| crystal | symmetry | case | measured | functional | result |
|---|---|---|---|---|---|
| ZrSSe | - | two-dimensional crystal | - | PBEsol | a-axis lattice constant 3.685 Å; average distance from each atom to its closest neighbor 2.590 Å; thickness between the outermost atoms 3.027 Å |
| rhombohedral zinc chloride | R-3m | - | ZnCl2 (P21/c): volume 25.10 Å³/atom (diffraction) | rVV10 | atomic volume 22 Å^3/atom |
| Li2VInO4 | P2/m | - | - | PBE | magnetic moment 0.2 Bohr magnetons per atom |
| tetragonal MgHg2Te3 | I-4m2 | - | - | PBEsol | a-axis lattice constant 4.609 Å; unit cell dimension c 19.31 Å; density 6.544 g/cm³; average distance from each atom to its closest neighbor 2.803 Å; shortest center-to-vertex distance in the Mg coordination polyhedron 2.788 Å; maximum first-shell bond length around magnesium 2.788 Å |
| copper(I) bromide | - | two-dimensional crystal, on the lattice of CuI | - | PBEsol | E_vac − E_CBM 3.8 eV |
| trigonal InGaN2 | P3m1 | +1.2% uniaxial strain along [0001] | In0.5Ga0.5N (alloy, wurtzite, P63mc): band gap 1.75 eV (film, 295 K, optical absorption) | HSE06@PBE | calculated band gap 1.3 eV |
| rhombohedral CaSnS3 | R3m | - | - | PBE | ΔEf -0.8 eV atom⁻¹ |
| orthorhombic Mn3NiSi2 | Pmc2_1 | - | - | PBE | magnetic moment 1.0 Bohr magnetons per atom |